When TiO2 (P6222) (+2% biaxial strain in the (10-10) plane, other dimensions held) is calculated with DFT (PBE) (remark: without LO-TO splitting), the highest phonon wavenumber at q = 0 (without LO–TO splitting) is 918 cm^-1. In experiments on unstrained TiO2 (rutile, P42/mnm), the highest zone-centre phonon is 826 cm⁻¹ (Raman).
When TcO₃ (Pm3̄m, no. 221) is calculated with DFT (r2SCAN), the mean atomic volume is 13 A^3/atom.
We ran GFN1-xTB (tight binding) on CSi₇ (P4̄m2, no. 115) and found that its mean atomic volume is 19 A^3/atom.
When GaSe (C2/m, no. 12) is calculated with rev-vdW-DF2, the calculated smallest valence-to-conduction band gap at the same k-point is 1.220 eV. As measured, GaSe (P-6m2) has a smallest direct gap of 2.13 eV (10 K, quoted from Cingolani 1988).
We ran r2SCAN+rVV10 on Mn₃Fe₈Co (R32, no. 155) (-2.25% strain applied along the [11̄00] axis) and found that its density of electronic states g(E) within roughly 0.4 eV on either side of the Fermi level is 1.215 states/eV per atom.
We ran DFT (PBEsol) on PdNi6AuIn4 (Pmm2) (remark: doubtful: it includes the strain energy of another functional's geometry) and found that its formation energy per atom is 0.0 eV/atom.
We ran HSE06@PBE on ordered InGa₀.₅Al₀.₅O₃ (R3, no. 146) and found that its calculated VBM–CBM gap is 3.8 eV.
We ran PBE+U on Ba4CrTaO8 (Cmmm) and found that its a-axis length is 5.755 Å, its lattice constant b is 13.48 Å and its cell parameter along the c axis is 5.749 Å.